Computed values

| Formula | Space group | Method | Remark | Result | experiment |
|---|---|---|---|---|---|
| K2Mn(SO4)2·2H2O | P-1 | BLYP | in its own antiferromagnetic order | net magnetic moment 0.00 μB per atom | - |
| 3C-silicon carbide | F-43m | PBE0 | - | lattice constant a 4.348 Å | a = 4.36 Å (3C, 300 K) |
| nickel sulfate (NiSO4) | Cmcm | revPBE+D3 | D3 may have made this false | formation energy -1.04 eV per atom | formation enthalpy = -873.2 kJ/mol (orthorhombic, 298 K) |
| M'-type yttrium tantalate | - | PBE0 | - | calculated least direct gap 6.93 eV | YTaO4 (C2/c): band gap = 5.0 eV (transmittance) |
| β-potassium chromate | - | r2SCAN, harmonic | without LO-TO splitting | highest zone-center phonon frequency 976 cm⁻¹ | - |
| α-cesium lead chloride | - | revTPSS | - | calculated least direct gap 2.26 eV | - |
| tetragonal CsAuCl3 perovskite | I4/mmm | PBEsol | - | formation energy -1.11 eV per atom | - |
| nickel (Ni) | - | revTPSS | - | volume 10.3 Å³ per atom | volume = 10.94 Å³/atom (diffraction) |